## NaNiVO₄ in Cmcm, no. 63
rev-vdW-DF2 results
remark: doubtful
hole mass (harmonic mean over directions): 2.932 m_e

## L12 AuCu₃ in Pm-3m, no. 221
PBE results
energy of formation: -0.04 eV per atom
lab value: formation enthalpy -29 kJ/mol (320 K)